Simulation summary

SnC (tin monocarbide) (space group C2/m, monoclinic) was studied in PBE, where its electronic density of states near the Fermi level (within about 0.4 eV) equals 0.147 states/eV per atom. FeB-type NiY (space group Pnma, orthorhombic) was studied in PET-OMat-S (machine-learned potential), where its atomic volume equals 20.2 Å³/atom. As measured, it has a volume of 20.34 Å³/atom (diffraction). B-site N (N_B) (site 2 of 4) in ordered W₀.₅Mo₀.₅B₂ (space group R3m, rhombohedral) (substituted fraction x = 1/16) was studied in PBEsol (remark: doubtful: it includes the strain energy of another functional's geometry), where its substitution energy E_sub equals 2.11 eV. Within PET-MAD-S 1.6 (machine-learned potential), CdZnAsI (space group R3m) is found to have a second-order elastic constant C44 of 7.85 GPa, a Poisson's ratio (Voigt–Reuss–Hill average) of 0.315, a longitudinal wave velocity of the polycrystalline aggregate of 2.974 km/s, an aggregate shear-wave velocity V_S of 1.547 km/s and a Debye temperature Θ_D from the average sound velocity of 164.3 K.